Computed values

Q: What does PBEsol give for Au₂BiIn₂ (P3m1)?
A: The density of states N(E) averaged over approximately E_F ± 0.2 eV is 0.429 states/eV per atom.

Task: estimate the PBEsol result for L12 FePt₃ (pressure: 2.5 GPa) (remark: not the ground state).
Answer: density of states N(E) averaged over approximately E_F ± 0.2 eV 1.176 states/eV per atom, Fermi-surface average of v_F 3.078 10⁵ m/s, spin polarization around the Fermi energy -41.14 % and largest local magnetic moment (spin contribution) 3.148 μB
Measurements on FePt3 (Pm-3m) at ambient pressure find an ordered moment of 3.3 μB (for Fe, neutron diffraction).

Task: estimate the optB88-vdW result for RbGeO (I4/mmm).
Answer: density of states N(E) averaged over approximately E_F ± 0.2 eV 0.189 states/eV per atom

Q: What does r²SCAN give for Cr₂N₄NbW (P3m1) (under biaxial strain of +0.8% in the (0001) plane)?
A: The density of states N(E) averaged over approximately E_F ± 0.2 eV is 0.377 states/eV per atom and the mean biaxial stress (tension positive) is 4.044 GPa.

Q: What does r²SCAN give for NaAuTe2 (C2/m) (+2% biaxial strain in the (001) plane)?
A: The density of states N(E) averaged over approximately E_F ± 0.2 eV is 0.167 states/eV per atom, the Fermi-surface average of v_F is 8.489 10⁵ m/s, the energy relative to the unstrained structure is 4.040 meV atom⁻¹ and the mean biaxial stress (tension positive) is 1.037 GPa.

Q: What does optB88-vdW give for B2 NiAl (Pm-3m)?
A: The density of states N(E) averaged over approximately E_F ± 0.2 eV is 0.401 states/eV per atom and the Fermi-surface average of v_F is 7.573 10⁵ m/s.

Q: What does PBEsol give for Pt₃S₃Se₂Te (Cm) (under biaxial strain of +0.8% in the (001) plane)?
A: The density of states N(E) averaged over approximately E_F ± 0.2 eV is 0.169 states/eV per atom, the energy relative to the unstrained structure is 1.038 meV atom⁻¹ and the mean biaxial stress (tension positive) is 1.077 GPa.

Q: What does PBEsol+SOC give for CoNi2Zn (P4/mmm)?
A: The density of states N(E) averaged over approximately E_F ± 0.2 eV is 0.892 states/eV per atom, the largest local magnetic moment (spin contribution) is 1.681 μB and the magnitude of the largest atomic orbital magnetic moment is 0.081 μB.